Calculated properties

Formula; Symmetry; System; Theory; Remark; Volume [Å³ per atom]; experiment
C6H14O5; C2; -; r2SCAN+D3(BJ); doubtful; 7.5; volume = 7.92 Å³/atom (296 K, diffraction)
Sc4C3P; R-3m; -; PET-OMat-S (machine-learned potential); -; 14.2; -
WTi4; C2/m; -; r2SCAN; -; 16.8; -
PtGe4; P3121; -; r2SCAN+rVV10; -; 17.8; -
La3RhSe2; I4/mmm; -; r2SCAN+SOC; -; 28.3; -
Ti2Al2WRu3; P4mm; -; HSE06; -; 14.2; -
C2H6N10O2; P-1; at 4 GPa; rVV10; -; 7.9; C2H6N10O2 (P-1) at ambient pressure: volume = 8.77 Å³/atom (298 K, diffraction)
Ac2SH4; R-3m; -; SevenNet-0 (machine-learned potential); -; 16.9; -
FePt2; I41/amd; no spin; HSE06; -; 13.7; -
PtZn7Ni; Fmm2; -; r2SCAN; -; 13.5; -
lithium tetrachlorogallate; I-4; -; PBEsol; -; 27.1; -
Ce2NiGe; P21/m; -; MACE-MPA-0 (machine-learned potential); -; 22.7; -